Simulation summary

## K4ZnSb2 (R-3m), (11-20) slab, film thickness 14.8 Å
r²SCAN results
ionization energy: 3.09 eV

## In2SiS2Se (P-1), sheet, 1 layer
r²SCAN+rVV10 results
ionization energy: 5.30 eV

## Zr3S2Se4 (C2/m), freestanding sheet, N = 2 layers
r²SCAN+D3(BJ) results
ionization energy: 6.08 eV

## La2Pd2O5 (P42/m), (101) slab, film thickness 8.5 Å
WC results
ionization energy: 4.59 eV

## α-copper(II) pyrovanadate, (010) slab, film thickness 10.2 Å
HSE results
remark: not the ground state
ionization energy: 7.88 eV

## Hf3ZrS8 (R-3m), sheet, 2 layers
r²SCAN+rVV10 results
ionization energy: 6.71 eV

## Cs2AuH5 (I4mm), (100) surface, 15.5 Å film
TASK results
ionization energy: 3.01 eV

## germanium monoselenide (GeSe) (R-3m), freestanding sheet, N = 3 layers
WC results
remark: doubtful
ionization energy: 4.02 eV
experimental value: GeSe (orthorhombic layered, Pnma): ionisation energy = 5.48 eV (XPS)

## TiSnPt2Se8 (Cm), freestanding sheet, N = 3 layers
r²SCAN+D3(BJ) results
remark: doubtful: the reference from which the result counts may be unsound
ionization energy: 5.55 eV

## SrAgVTe3 (P21/m), (010) slab, film thickness 8.4 Å
r²SCAN results
ionization energy: 4.43 eV

## MgGaNO (Pca21), (100) slab, film thickness 8.4 Å
r²SCAN+SOC results
ionization energy: 5.19 eV

## CsNaHgTe2 (I-4m2), (100) slab, film thickness 9.5 Å
HISS+SOC results
ionization energy: 4.67 eV